Calculated properties

| formula | space group | case | functional | remark | result | measured |
|---|---|---|---|---|---|---|
| tetragonal Mn₃N₂ | I4/mmm, tetragonal | (001)-plane biaxial strain: +2% | GGA-PBEsol | not the ground state | density of states within about 0.2 eV of the Fermi level 0.705 states/eV per atom; spin polarisation near the Fermi level -35.78 %; largest spin moment on one atom 2.692 μB; magnetocrystalline anisotropy (positive for an easy axis) -0.208 meV/atom; magnetocrystalline anisotropy per volume (positive for an easy axis) -3.502 MJ/m³; orbital moment of the most magnetic element -0.001 μB | unstrained Mn3N2 (I4/mmm): ordered moment = 3.4 μB (for Mn, 11 K, neutron powder diffraction) |
| hexagonal Ti₆CoS₂ | P-62m, hexagonal | [0001]–[1-100] shear strain: +3.6% | r²SCAN | - | density of states within about 0.2 eV of the Fermi level 0.607 states/eV per atom; energy relative to the unstrained cell 5.786 meV/atom; shear stress 3.570 GPa | - |
| rhombohedral TaNbCN | R-3m, rhombohedral | +2.4% uniaxial strain parallel to [0001] | GGA-PBEsol | - | density of states within about 0.2 eV of the Fermi level 0.300 states/eV per atom; energy relative to the unstrained cell 7.387 meV/atom; uniaxial stress, positive in tension 9.330 GPa | - |
| V6Zn2N | P4/mmm | - | optB86b-vdW | - | density of states within about 0.2 eV of the Fermi level 0.899 states/eV per atom | - |
| monoclinic Ta₂WMo₆ | C2/m, monoclinic | +2% [001] uniaxial strain, lateral dimensions fixed | r²SCAN | - | density of states within about 0.2 eV of the Fermi level 0.463 states/eV per atom; energy relative to the unstrained cell 8.284 meV/atom; uniaxial stress, positive in tension 8.074 GPa | - |
| tetragonal Zr₃C₂ | P4/mbm, tetragonal | constrained to the Zr₃B₂ lattice | GGA-PBEsol | - | density of states within about 0.2 eV of the Fermi level 0.687 states/eV per atom | - |
| hexagonal HfRhGa | P-62m, hexagonal | - | optB88-vdW | doubtful | density of states within about 0.2 eV of the Fermi level 0.612 states/eV per atom | - |
| tetragonal Ru₃Co₃Ni | I4mm, tetragonal | - | HSEsol | doubtful: the run may have ended in a false, metastable or unconverged electronic or spin state | density of states within about 0.2 eV of the Fermi level 0.436 states/eV per atom; spin polarisation near the Fermi level -27.71 %; largest spin moment on one atom 2.183 μB | - |
| orthorhombic Ru₂Co₂Ni₃ | Cmmm, orthorhombic | constrained to the Fe₂Co₂Ni₃ lattice | HSE | - | density of states within about 0.2 eV of the Fermi level 0.382 states/eV per atom; spin polarisation near the Fermi level 2.57 %; largest spin moment on one atom 2.188 μB | - |
| orthorhombic Hf₃Zr₃Ta₂N₂ | Fmmm, orthorhombic | - | rev-vdW-DF2 | - | density of states within about 0.2 eV of the Fermi level 0.593 states/eV per atom | - |
| TaNbPd4 | Cmmm | - | BEEF-vdW | - | density of states within about 0.2 eV of the Fermi level 0.685 states/eV per atom | - |
| Ti3ZrNb2GeSi2 | Amm2 | - | HSE | - | density of states within about 0.2 eV of the Fermi level 0.242 states/eV per atom | - |
| tetragonal Mn₂RuGa | P4/mmm, tetragonal | constrained to the Mn₂FeGa lattice | GGA-PBEsol | - | density of states within about 0.2 eV of the Fermi level 1.023 states/eV per atom; mean Fermi velocity 2.585 10⁵ m/s; spin polarisation near the Fermi level 31.57 %; largest spin moment on one atom 2.056 μB; magnetocrystalline anisotropy (positive for an easy axis) 0.216 meV/atom; magnetocrystalline anisotropy per volume (positive for an easy axis) 2.981 MJ/m³ | - |
| tetragonal Sc₅Pt₄Ga | P4/mmm, tetragonal | - | HSE12s | doubtful | density of states within about 0.2 eV of the Fermi level 0.356 states/eV per atom | - |
| Al5N3PAs | Imm2 | +0.5% biaxial strain in the (010) plane | OFR2 | - | density of states within about 0.2 eV of the Fermi level 0.034 states/eV per atom | - |
| monoclinic WInOBr₄ | C2/m, monoclinic | - | OFR2 | doubtful: the average over energy may be far from the value at the Fermi level itself, and can even change the other way | density of states within about 0.2 eV of the Fermi level 0.811 states/eV per atom | - |
| tetragonal Co₃Ni₅ | P4/mmm, tetragonal | constrained to the Co₃Cu₅ lattice | LDA | - | density of states within about 0.2 eV of the Fermi level 1.042 states/eV per atom; spin polarisation near the Fermi level -69.22 %; largest spin moment on one atom 1.705 μB; orbital moment of the most magnetic element 0.061 μB | - |
| tetragonal UAsSe | P4/nmm, tetragonal | - | rVV10 | - | density of states within about 0.2 eV of the Fermi level 1.421 states/eV per atom; spin polarisation near the Fermi level 85.46 %; largest spin moment on one atom 2.269 μB | ordered moment = 1.5 μB (ZrSiS type, for U) |
| orthorhombic CuO₂F | C222₁, orthorhombic | -3% (001) biaxial strain, out-of-plane dimension fixed | r2SCAN+D3(BJ) | - | density of states within about 0.2 eV of the Fermi level 0.158 states/eV per atom; energy relative to the unstrained cell 14.73 meV/atom; mean in-plane stress, positive in tension -7.411 GPa | - |
| Rh2Cu3 | R-3m | - | OFR2 | - | density of states within about 0.2 eV of the Fermi level 0.854 states/eV per atom | - |
| trigonal Au₄In₃Sb₃ | P3m1, trigonal | - | r²SCAN | - | density of states within about 0.2 eV of the Fermi level 0.343 states/eV per atom | - |
| monoclinic KOsOBr₄ | C2/m, monoclinic | -0.8% uniaxial strain parallel to [001] | rev-vdW-DF2 | - | density of states within about 0.2 eV of the Fermi level 0.933 states/eV per atom | - |
| tetragonal Pb₂Cd₃SeTe₄ | I4mm, tetragonal | external pressure of 4.5 GPa | SOGGA11 | - | density of states within about 0.2 eV of the Fermi level 0.146 states/eV per atom | - |
| HfPd2Co | P4/mmm | - | LDA | - | density of states within about 0.2 eV of the Fermi level 0.794 states/eV per atom; mean Fermi velocity 2.350 10⁵ m/s; spin polarisation near the Fermi level -68.13 %; largest spin moment on one atom 0.705 μB; magnetocrystalline anisotropy (positive for an easy axis) -0.024 meV/atom; magnetocrystalline anisotropy per volume (positive for an easy axis) -0.278 MJ/m³ | - |
| TiPo | P63/mmc | - | optB88-vdW | - | density of states within about 0.2 eV of the Fermi level 0.875 states/eV per atom; mean Fermi velocity 1.890 10⁵ m/s | - |
| tetragonal Ni₅Au | P4/mmm, tetragonal | - | MS0 | - | density of states within about 0.2 eV of the Fermi level 0.784 states/eV per atom; spin polarisation near the Fermi level -57.28 %; largest spin moment on one atom 0.771 μB | - |
| orthorhombic La₆SiPb₂ | Amm2, orthorhombic | - | LAK | - | density of states within about 0.2 eV of the Fermi level 0.783 states/eV per atom | - |
| orthorhombic LiO₂ | Pnnm, orthorhombic | - | HSE | - | density of states within about 0.2 eV of the Fermi level 0.121 states/eV per atom | - |
| cubic Hf₄BO₃ | Pm-3m, cubic | constrained to the Hf₄BN₃ lattice | revTPSS | - | density of states within about 0.2 eV of the Fermi level 0.429 states/eV per atom | - |
| rhombohedral Ca₂Co₃P | R-3m, rhombohedral | - | LDA | - | density of states within about 0.2 eV of the Fermi level 1.093 states/eV per atom; spin polarisation near the Fermi level -32.12 %; largest spin moment on one atom 0.270 μB | - |
| LaAu | Pnma | - | AM05 | - | density of states within about 0.2 eV of the Fermi level 0.801 states/eV per atom | - |
| Ag3Al5 | Cm | -2% biaxial strain in the (001) plane | LDA | - | density of states within about 0.2 eV of the Fermi level 0.257 states/eV per atom | - |